Within LDA, ZnSiN2 (space group P-6m2) (remark: without LO-TO splitting) is found to have a top optical phonon of 722 cm⁻¹. bismuth vanadium selenide (BiVSe4) (space group P-6m2) was studied in LDA, where its net moment equals 0.1 μB per atom. Within r2SCAN, tungsten molybdenum silicide (W2MoSi6) (space group C2/m) ((010)-plane biaxial strain: +1%, cell clamped out of plane) is found to have a mean distance to the nearest neighbour of 2.605 Å, a shortest distance from Si to its first shell of neighbours of 2.595 Å and a longest distance from Si to its first shell of neighbours of 2.652 Å. In2GaTe2S2 (space group Pm) (+3% uniaxial strain along [100]) was studied in r2SCAN, where its density of states within about 0.4 eV of the Fermi level equals 0.243 states/eV per atom. Ti2AgIn (space group P4mm) (-1% uniaxial strain along [100]) was studied in PBE, where its theoretical band gap equals 0.0 eV. A sheet of MoReS4 was studied in PBE, where its density of states within about 0.2 eV of the Fermi level equals 0.557 states/eV per atom. Experimentally, LaPb3 (Pm-3m) has a volume of 29.52 Å³/atom (diffraction). AuCu3-type LaPb3 was studied in PET-OMAD-S (machine-learned potential), where its volume equals 30 Å³ per atom. Within rSCAN, hafnium tantalum titanium silicide (HfTa2TiSi4) (space group R3m) (remark: doubtful: it includes the strain energy of another functional's geometry) is found to have an energy of formation of -0.3 eV per atom. Co2CrCGe (space group Cmcm) was studied in PBE, where its volume equals 11 Å³ per atom. ordered HgSe0.5Te0.5 (space group P3m1) (+1.2% uniaxial deformation along [11-20]) was studied in Stillinger-Weber (force field), where its energy relative to the unstrained cell equals 0.622 meV/atom and its uniaxial stress, positive in tension equals 0.566 GPa. Within PBE, the Ni-Al compound NiAl7 (space group P-6m2) (+2.25% equibiaxial strain in (0001)) is found to have a density of states within about 0.2 eV of the Fermi level of 0.383 states/eV per atom. Within PET-OMat-S (machine-learned potential), the Co-Cu compound Co5Cu (space group P-62m) (under uniaxial strain of +3.6% in the [1-100] direction, other dimensions fixed) is found to have an energy relative to the unstrained cell of 11.70 meV/atom and a uniaxial stress, positive in tension of 8.930 GPa.